Pb3Zn2S3Se2 in R3m, on the lattice of Cd3Zn2S3Se2; revTPSS (remark: doubtful: a control may not isolate what it is meant to, or may not be quite as described); computed energy gap 0.39 eV
tetragonal Fe4RhCo3 in P4/mmm, no. 123, external pressure of 9 GPa; optB86b-vdW; computed energy gap 0.00 eV
WMoSSe3 in P3m1, +2% uniaxial strain along [11-20], other dimensions held; PBE; computed energy gap 0.63 eV
hexagonal Nb4P2O in P-6m2, no. 187, external pressure of 2 GPa; PBEsol; computed energy gap 0.00 eV
PbS2 in P42/nmc; PBE+D3(BJ); computed energy gap 0.00 eV
orthorhombic LuInO3 in Pnma, no. 62; HSE03; computed energy gap 3.72 eV
14H-SiC in P3m1, -1.6% biaxial strain in the (0001) plane; r²SCAN+D3(BJ); computed energy gap 2.09 eV; vs measured: unstrained SiC (2H, P63mc): band gap 3.2 eV
cubic Sr2ZnReO6 in Fm-3m, no. 225; PBE; computed energy gap 0.00 eV
defect chalcopyrite CdIn2Te4 in I-4; PBE0; computed energy gap 2.15 eV; vs measured: band gap 1.27 eV (optical absorption)
W2Si3Ge in Amm2, +2.4% biaxial strain in the (001) plane; PBEsol; computed energy gap 0.00 eV
orthorhombic ordered Sc0.75Al0.25N in Pmmm, no. 47; RPBE; computed energy gap 0.32 eV
ordered W0.5Mo0.5S2, nanosheet, +3% in-plane uniaxial strain perpendicular to the shortest lattice vector; PBE; computed energy gap 1.65 eV
cubic TiGe in F-43m, no. 216; PBE; computed energy gap 0.23 eV
cubic HfTa3C4 in Pm-3m, no. 221, external pressure of 7.5 GPa; r2SCAN; computed energy gap 0.00 eV
tetragonal Sb2OSe2 in P4/nmm, no. 129, -3% [100] uniaxial strain; B3LYP; computed energy gap 0.00 eV
tetragonal BaTiO3 in P4mm, +2.4% biaxial strain in the (110) plane, other dimensions held; GW (G₀W₀@PBEsol); computed energy gap 3.41 eV; vs measured: BaTiO3 (P4mm): band gap 3.2 eV (undoped)
trigonal Ga5AlN6 in P3m1, no. 156, (10-10) biaxial strain, ε = -2.4%; HSE06@PBE; computed energy gap 3.39 eV
rhombohedral ordered Mg0.5Cd0.5S0.5Te0.5 in R3m, no. 160, (11-20) biaxial strain, ε = +0.5%; PBE; computed energy gap 0.71 eV
trigonal ordered InP0.5As0.5 in P3m1, no. 156; GW (G₀W₀@PBE); computed energy gap 0.59 eV
monoclinic ZrMoS4 in P2/m, no. 10, external pressure of 8 GPa; r2SCAN; computed energy gap 0.00 eV
tetragonal FeNi in P4/mmm, no. 123, fixed FePt cell; PBE+rVV10L; computed energy gap 0.00 eV
rock-salt NbC in Fm-3m, no. 225, under biaxial strain of +2.4% in the (001) plane, other dimensions fixed; PBEsol; computed energy gap 0.00 eV; vs measured: unstrained NbC (NaCl type, Fm-3m): band gap 0 eV (a metal, no gap)
rhombohedral GaAl6P7 in R3m, no. 160; r2SCAN; computed energy gap 1.83 eV
rhombohedral ordered In0.2Al0.8P in R3m, no. 160, -3% [0001] uniaxial strain; HSE06; computed energy gap 1.88 eV